Computed values

crystal; symmetry; case; functional; remark; result; expt.
As₂B₈BiP₂Sb₃; Pm, no. 6; -; r2SCAN meta-GGA; doubtful; electron effective mass m* 0.31 m_e; -
ZnSe (zinc selenide); -; germanium at the selenium position, 1 of 16 replaced; r2SCAN meta-GGA; -; "unit-cell edge length a 5.673 Å; mean dopant-site bond length (CN = 4) 2.459 Å; ΔV/V (per-atom volumes) 0.428 %"; -
(010) CoSiZr surface; P2₁/m, no. 11; slab thickness = 5.7 Å; HSE06 hybrid DFT; -; density of states within about 0.2 eV of the Fermi energy 0.453 states/eV per atom; -
413 MAX phase AlN₃Ti₄; -; arsenic at the aluminum position, 12.5% As substitution; r2SCAN meta-GGA; -; "unit-cell edge length a 2.986 Å; c-axis length 23.26 Å; mean dopant-site bond length (CN = 12) 2.879 Å; ΔV/V (per-atom volumes) -0.249 %"; -
Ga6NAs4Sb; Cm; -; r2SCAN+SOC; -; density of states within about 0.4 eV of the Fermi energy 0.086 states/eV per atom; -
(010) AsAuTe surface; Cm, no. 8; slab thickness = 8.0 Å; GGA-PBEsol; -; surface energy per unit area 0.78 J/m2; -
Pt₂ScZn₃; P6/mmm, no. 191; tantalum at the scandium position, 1 of 6 replaced; r2SCAN meta-GGA; -; energy of substitution 2.17 eV; -
(100) InTi₈ surface; I4/mmm, no. 139; slab thickness = 13.3 Å; r2SCAN+D3(BJ)-ATM; -; density of states within about 0.2 eV of the Fermi energy 1.362 states/eV per atom; -
HfO₈SiSn₂; I4̄m2, no. 119; neutral tin vacancy (8-fold site), 48-atom host supercell, chemical potentials taken from the elemental phases; HSE06 hybrid DFT; doubtful: it includes the strain energy of another functional's geometry; formation enthalpy 12.01 eV; -
Ga₂La; Cmmm, no. 65; with -2.4% equibiaxial strain applied parallel to (112̄0); DFT-LDA; -; density of states within about 0.4 eV of the Fermi energy 0.657 states/eV per atom; -
CuSc₂Si₃; Fmmm, no. 69; platinum at the copper position, 1 of 6 replaced; GGA-PBEsol; -; density of states within about 0.4 eV of the Fermi energy 0.372 states/eV per atom; -
calcium titanate-type magnesium aluminate; -; cobalt at the aluminum position, 1 of 20 replaced; r2SCAN+rVV10; -; "net spin magnetic moment per cell 4 Bohr magnetons; highest spin moment of any atom 2.973 Bohr magnetons"; -
B-tantalum pentoxide; -; -; mBEEF; -; "calculated maximum bandgap in the neighbourhood of the Fermi energy 3.538 eV; calculated energy of the lowest unoccupied state relative to the highest occupied state 3.538 eV"; Ta2O5 (Amm2): band gap 4.0 eV (powder, diffuse reflectance)
AsGa₇P₆; Cm, no. 8; neutral arsenic antisite on the phosphorus site (site 6 of 6), 28-atom host supercell, chemical potentials taken from the elemental phases; HSE06 hybrid DFT; doubtful: it includes the strain energy of another functional's geometry; formation enthalpy 0.17 eV; -
Ir (iridium); -; (311) surface plane, slab thickness = 10.4 Å; GGA-PBEsol; -; work function Φ 5.40 eV; Ir (fcc, Fm-3m): work function 5.27 eV (298 K)
(010) GeNiPt₅Si₂ surface; Amm2, no. 38; slab thickness = 17.3 Å; r2SCAN meta-GGA; -; work function Φ 5.14 eV; -